First-principles data

Task: estimate the LDA result for ZrHfSrBaO6 (space group No. 216).
Answer: formation energy per atom -3.73 eV/atom

Q: What does GGA-PBEsol give for L12 NbZn3 (space group Pm-3m)?
A: The ρ is 8.248 g/cm^3, the ⟨d_NN⟩ is 2.740 Å, the length of lattice vector a is 3.875 Å and the avg. NN distance at the Nb site (12 neighbors) is 2.740 Å.
Experimentally, it has a = 3.932 Å (Cu3Au type).

Q: What does SevenNet-l3i5+D3(BJ) (machine-learned potential) give for ZrHfO4 (space group No. 88)?
A: The formation energy per atom is -3.48 eV/atom.

Task: estimate the vdW-DF-cx result for Sn3SrBa2O9 (space group No. 123) (remark: doubtful: it includes the strain energy of another functional's geometry).
Answer: formation energy per atom -2.40 eV/atom

Task: estimate the MACE-MPA-0 (machine-learned potential) result for SnBa2Si2O8 (space group No. 100) (remark: without LO-TO splitting).
Answer: highest optical phonon frequency at Γ 998 1/cm

Task: estimate the GGA-PBE result for Co3YAs3 (space group No. 40).
Answer: formation energy per atom -0.44 eV/atom

Q: What does SevenNet-0 (machine-learned potential) give for Sc2O2Se (space group No. 119)?
A: The stiffness matrix element C44 is 12.28 GPa and the Poisson's ratio (Hill) is 0.399.

Task: estimate the GGA-PBE result for Al3InO6 (space group No. 148).
Answer: formation energy per atom -2.54 eV/atom

Task: estimate the GGA-PBEsol result for a sheet of Re2VS4Se2 (+1% biaxial strain in its plane).
Answer: calculated band gap 0.00 eV

Q: What does PET-MAD-S 1.6 (machine-learned potential) give for NbTaAsP (space group No. 44)?
A: The formation energy per atom is -0.88 eV/atom.

Q: What does GGA-PBE give for GeSiO4 (space group No. 65) (+1% strain applied along the [100] axis)?
A: The volume per atom is 8.9 Å³/atom.

Task: estimate the r²SCAN result for NiMnB2P2 (space group No. 6) (+2.4% equibiaxial strain in (010)).
Answer: net magnetic moment μ 0.39 Bohr magnetons per atom

Q: What does r²SCAN give for Al2ScN3 (space group No. 186)?
A: The lowest optical phonon frequency at Γ (imaginary shown as negative) is 76.20 1/cm, the direction-averaged optical dielectric constant is 5.060, the direction-averaged n(0) is 2.249 and the optical anisotropy Δn (n_e − n_o) is -0.014.

Task: estimate the PET-MAD-S 1.6 (machine-learned potential) result for fcc Y.
Answer: volume per atom 33.3 Å³/atom
In the lab, Y (P63/mmc) shows a volume of 33.79 Å³/atom (diffraction).

Q: What does GGA-PBE give for thortveitite-type In2Ge2O7 (space group C2/m) (-1.6% uniaxial strain along [100])?
A: The effective mass of electrons is 0.23 m_0.

Task: estimate the PBE+U result for CuO2 (space group No. 136).
Answer: density of states within about 0.2 eV of the Fermi energy 0.930 states/eV per atom

Task: estimate the GGA-PBE result for Cu2CoTi (space group No. 99) (+0.5% equibiaxial strain in (001)).
Answer: electronic DOS g(E_F) 0.504 states/eV per atom, mean carrier speed at the Fermi energy 3.267 10⁵ m/s and E_strained − E_unstrained 0.226 meV/atom

Task: estimate the EAM (force field) result for AlNi (space group No. 38) (initial structure: Pm).
Answer: volume per atom 14.1 Å³/atom
In experiments on AlNi (Pm-3m), the volume is 11.96 Å³/atom (diffraction).

Task: estimate the GGA-PBEsol result for Al5Ga2 (space group No. 12).
Answer: formation energy per atom 0.01 eV/atom

Task: estimate the r2SCAN+rVV10 result for InB2N2P (space group No. 38) (remark: doubtful).
Answer: effective mass of electrons 0.44 m_0

Task: estimate the rev-vdW-DF2 result for Cu3Pt (space group Pm-3m) (remark: doubtful).
Answer: mean carrier speed at the Fermi energy 5.412 10⁵ m/s

Q: What does r²SCAN give for In4PO4I (space group No. 12) (+2% strain applied along the [100] axis) (remark: doubtful: the average over energy may be far from the value at the Fermi level itself, and can even change the other way)?
A: The density of states within about 0.2 eV of the Fermi energy is 0.285 states/eV per atom.

Task: estimate the AM05 result for BeCa3F8 (space group No. 65) (remark: doubtful).
Answer: hole effective mass m_h* harmonically averaged over directions 3.247 m_0

Task: estimate the PET-MAD-S 1.6 (machine-learned potential) result for PbAgSi (space group No. 194) (remark: without LO-TO splitting).
Answer: highest optical phonon frequency at Γ 212 1/cm

Q: What does GGA-PBE give for Al6CoY2Si4 (space group No. 166)?
A: The formation energy per atom is -0.40 eV/atom.

Q: What does GGA-PBEsol give for HgCd2MgTe4 (space group No. 8)?
A: The hole effective mass m_h* harmonically averaged over directions is 0.156 m_0.

Task: estimate the GGA-PBE result for CoTa2 (space group No. 140) (-2% equibiaxial strain in (001)).
Answer: length of lattice vector a 6.003 Å, length of lattice vector c 5.055 Å, ρ 15.34 g/cm^3, ⟨d_NN⟩ 2.564 Å, minimum distance from Co to its nearest neighbors 2.528 Å and longest center-to-vertex distance in the Co coordination polyhedron 2.583 Å
Experimentally, unstrained CoTa2 (I4/mcm) has a = 6.116, c = 4.969 Å (diffraction).

Task: estimate the HSE06@PBE result for SnGeO4 (space group No. 150).
Answer: calculated E_g^dir 4.009 eV

Task: estimate the WC result for Pt2FeMn (space group No. 119).
Answer: volume per atom 13.9 Å³/atom

Task: estimate the PET-MAD-S 1.6 (machine-learned potential) result for a sheet of GaSe (+0.5% uniaxial strain along a shortest lattice vector) (remark: without LO-TO splitting).
Answer: highest optical phonon frequency at Γ 300 1/cm

Task: estimate the r²SCAN result for Ti2AlCuO6 (space group No. 146) (+2.4% equibiaxial strain in (0001)).
Answer: calculated E_g^dir 1.086 eV

Q: What does LDA give for TiN (+1% equibiaxial strain in (001))?
A: The calculated band gap is 0.00 eV.
Measurements on unstrained TiN (rock-salt (B1), Fm-3m) find a band gap of 0 eV (a metal, no gap).